First-principles data

When K3CoZn2F9 (C2/m) is calculated with PBE+U, the volume is 14.1 Å³ per atom. In experiments on Si (Fd-3m), the volume is 20.02 Å³/atom (300 K, diffraction). When diamond cubic elemental silicon (Fd-3m) is calculated with PET-OMAD-S (machine-learned potential), the volume is 20.1 Å³ per atom. When unstrained Y2Si2O7 (C2/m) is measured, the volume is 12.91 Å³/atom (100 K, diffraction). We ran PBEsol on γ-YPS (-1.5% equibiaxial strain in (001)) and found that its volume is 12.6 Å³ per atom. When MgZn5O6 (P3m1) ([1-100] axis strained uniaxially by +1.5%) is calculated with rigid-ion Morse (force field), the volume is 11.7 Å³ per atom. We ran PBE on TiWGe (P-62m) (pressurized to 6 GPa) and found that its volume is 15.4 Å³ per atom. When ReRh (P4/mmm) is calculated with vdW-DF-C09, the volume is 14.0 Å³ per atom. When NaMoN3 (Pm-3m) is calculated with PET-MAD-S 1.6 (machine-learned potential), the volume is 12.3 Å³ per atom. When GeSiC2 (P-6m2) (pressurized to 2 GPa) is calculated with optB88-vdW, the volume is 14.8 Å³ per atom. We ran MACE-MPA-0 (machine-learned potential) on HfTi3Si4 (Pmn21) (ordered, space group Pmn21, 20% unlike pairs) and found that its volume is 15.3 Å³ per atom. We ran PET-OMat-S (machine-learned potential) on Ag6InSn (P4/mmm) (+1.5% equibiaxial strain in (001)) and found that its volume is 19.3 Å³ per atom. We ran PBEsol on lanthanum yttriate (P3m1) (-0.5% equibiaxial strain in (10-10)) and found that its volume is 14.6 Å³ per atom. When SnGeC3 (Cm) is calculated with PBEsol, the volume is 12.1 Å³ per atom. In experiments on unstrained LaCuOS (P4/nmm), the volume is 17.00 Å³/atom (diffraction). We ran PET-OMAD-S (machine-learned potential) on lanthanum copper oxysulfide (P4/nmm) (+1% equibiaxial strain in (001)) and found that its volume is 16.4 Å³ per atom. When ZrHf3Si4 (Pm) is calculated with PBE, the volume is 17.4 Å³ per atom. We ran LDA on AgCu5Sn2 (Pm) (+1% equibiaxial strain in (001)) and found that its volume is 14.3 Å³ per atom. We ran PBEsol on GeSi3 (Pmma) and found that its volume is 20.8 Å³ per atom.